DFT results

lithium iron carbide (LiFe$_3$C) [Pm-3m]
functional: r2SCAN
remark: doubtful
V/N: 11.5 Å3/atom

Zn-Al compound Zn$_2$Al$_3$ [P-3m1]
functional: rMS-RPBEl
electronic DOS in a window of about ±0.2 eV centered on the Fermi energy: 0.396 states/eV per atom

Y-Ag-Al compound YAg$_2$Al$_2$ [I4/mmm]
functional: PBEsol
electronic DOS in a window of about ±0.2 eV centered on the Fermi energy: 0.525 states/eV per atom

strontium hafnium niobium selenide (Sr$_2$HfNbSe$_6$) [P4/mmm]
functional: HSE12s
remark: doubtful: the k-mesh, or the interpolation on it, may be too coarse
electronic DOS in a window of about ±0.2 eV centered on the Fermi energy: 0.145 states/eV per atom

Hf-Co-Al compound Hf$_3$Co$_4$Al [R-3m]
functional: HSE06
V/N: 15.3 Å3/atom

Ti2S [P63/mmc]
functional: LDA
theoretical band gap: 0.00 eV
expt.: Ti2S (Pnnm): band gap = 0 eV (metallic, no gap)

BaPdS2 [Cmcm], -1% biaxial strain in the (001) plane
functional: optB88-vdW
remark: doubtful: the gap is so narrow that the bands may be inverted
electron effective mass: 0.53 m0

ordered LaPtSi$_{0.5}$Ge$_{1.5}$ [Amm2], +1.5% uniaxial strain along [001]
functional: PET-OMat-S (machine-learned potential)
strain-induced change in total energy: 1.100 meV atom⁻¹
uniaxial stress (tension positive): 1.081 GPa

LaMnNP [P4/nmm]
functional: MACE-MPA-0 (machine-learned potential)
lowest ω$_{opt}$(Γ) (< 0 if imaginary): 96.33 cm-1

ScSiTe$_3$ [R-3]
functional: LDA
remark: doubtful: it includes the strain energy of another functional's geometry
formation energy: -0.65 eV/atom

niobium silicide (Nb$_3$Si$_2$) [P4/mbm]
functional: r2SCAN
bulk modulus B$_0$: 203 GPa

W-Pd compound WPd [P4/nmm]
functional: r2SCAN
mass density: 15.62 g/cm³
nearest-neighbor distance averaged over all atoms: 2.713 angstrom
a-axis length: 3.260 angstrom
lattice constant c: 5.807 angstrom
mean distance between the tungsten site and the 14 closest atoms: 2.899 angstrom

ordered Sr$_{0.5}$Ca$_{0.5}$O [R-3m], +2% biaxial strain in the (0001) plane
functional: rigid-ion Morse (force field)
strain-induced change in total energy: 5.318 meV atom⁻¹
mean in-plane stress σ$_∥$ (positive = tensile): 2.715 GPa

ordered Mg$_3$PdAl$_{0.5}$Ga$_{0.5}$ [Pmm2], +0.5% uniaxial strain along [010]
functional: r2SCAN
a-axis length: 4.508 angstrom
b: 7.956 angstrom
lattice constant c: 5.323 angstrom
mass density: 3.961 g/cm³
nearest-neighbor distance averaged over all atoms: 2.603 angstrom
smallest first-neighbour distance of gallium: 2.498 angstrom

HfZr4Se5Te5 [P3m1], +3% uniaxial strain along [1-100]
functional: HSE06
theoretical band gap: 0.00 eV

C$_6$H$_{16}$CoN$_{10}$O$_8$ [P-1], +2.4% biaxial strain in the (001) plane
functional: HSE06+D3
largest local magnetic moment (spin contribution): 2.758 Bohr magnetons

B2 GaRh [Pm-3m]
functional: PET-OMat-S (machine-learned potential)
formation energy: -0.66 eV/atom
expt.: formation enthalpy = -146.4 kJ/mol (powder, high-temperature direct synthesis calorimetry)

MnPb$_4$Se$_2$Te$_3$ [I4mm]
functional: HSE06
remark: not the ground state
largest local magnetic moment (spin contribution): 4.657 Bohr magnetons

M'-lutetium tantalate, -0.75% biaxial strain in the (010) plane
functional: PBEsol
threshold energy for strong absorption (10 per micrometer): 4.542 eV
optical reflectivity at a wavelength of 589 nm: 16.33 %
589 nm refractive index: 2.356
k (589 nm): 0.000
193 nm refractive index: 2.406
k (193 nm): 1.072

Y2NiO4 [I4/mmm], on the lattice of La2NiO4
functional: r2SCAN
largest local magnetic moment (spin contribution): 1.554 Bohr magnetons

Sc-Ti-Cd compound Sc$_4$TiCd$_5$ [P4/mmm]
functional: PBEsol
bulk modulus B$_0$: 80 GPa

ordered Cd$_{0.625}$Zn$_{0.375}$S$_{0.875}$Te$_{0.125}$ [Cm]
functional: r2SCAN
theoretical band gap: 1.47 eV

V-Pd compound V$_7$Pd$_9$ [I4/mmm]
functional: MACE-MPA-0 (machine-learned potential)
remark: without LO-TO splitting
top zone-centre optical mode: 223 cm-1

silver germanide (Ag$_5$Ge) [Amm2]
functional: PBEsol
formation energy: 0.05 eV/atom